Crystal  Space group  Case  lab value  Theory  Remark  Result
Ta$_{7}$Mo  Pmmm, No. 47  -  -  LDA  -  density of states within about 0.2 eV of the Fermi energy 1.126 states/eV per atom
pyrite palladium diselenide  -  uniaxial [010] strain of +1%  unstrained PdSe2 (Pbca): volume 21.20 Å³/atom (diffraction)  TM  -  cell volume per atom 19.7 Å3/atom
Nb$_{7}$Ni  Im$\bar{3}$m, No. 229  -  -  PET-OMat-S (machine-learned potential)  without LO-TO splitting  highest-frequency Γ mode without LO–TO splitting 231 cm-1
MgCd$_{3}$S$_{2}$Se$_{2}$  R3m, No. 160  (0001) in-plane biaxial strain of +2%  -  PBEsol  -  cell volume per atom 21.0 Å3/atom
Cd$_{3}$Pb$_{2}$Se$_{3}$TeS  Cm, No. 8  -  -  HSE06  -  cell volume per atom 33.4 Å3/atom
Au$_{2}$CoSn  F$\bar{4}$3m, No. 216  -  -  optB88-vdW  -  total magnetic moment per atom 0.30 μB/atom
CuCNTe  P6$_{3}$mc, No. 186  -  -  TPSSh  -  theoretical band gap E$_{g}$ 2.17 eV
NaCaP  F$\bar{4}$3m, No. 216  -  -  N12  -  theoretical band gap E$_{g}$ 1.82 eV
KCdInCl$_{6}$  P312, No. 149  -  -  PBEsol  -  calculated density 3.029 g/cm3; ⟨d$_{NN}$⟩ 2.605 angstrom; lattice parameter a 6.666 angstrom; unit-cell parameter c 6.826 angstrom; average nearest-neighbor distance at the 6-coordinate K site 3.135 angstrom
NpSi  P2$_{1}$/m, No. 11  -  -  PBEsol  -  density of states within about 0.4 eV of the Fermi energy 2.258 states/eV per atom; largest atomic spin magnetic moment 2.966 μB
Co$_{3}$Pt$_{8}$  C2/m, No. 12  -  -  optB88-vdW  -  density of states within about 0.4 eV of the Fermi energy 1.214 states/eV per atom; spin polarization P close to the Fermi level -33.31 %; largest atomic spin magnetic moment 1.908 μB
CoNiPt$_{2}$  P$\bar{6}$m2, No. 187  -  -  r²SCAN  -  density of states within about 0.2 eV of the Fermi energy 0.994 states/eV per atom; spin polarization P close to the Fermi level -67.06 %; largest atomic spin magnetic moment 2.115 μB
NbAlN  P4/nmm  -  -  HSE06  -  cell volume per atom 12.1 Å3/atom
NbRu$_{4}$Ge$_{3}$  Pmmm, No. 47  -  -  PBEsol  -  cell volume per atom 14.0 Å3/atom
pyrite-type GeN$_{2}$  Pa$\bar{3}$, No. 205  (001) in-plane biaxial strain of -0.5%  -  PBEsol  -  theoretical E$_{g}$^dir 2.964 eV
C6H6N2O2Te  P-1  at 2 GPa  -  r2SCAN+D3(BJ)  doubtful  reciprocal of the direction-averaged inverse hole effective mass 1.788 m₀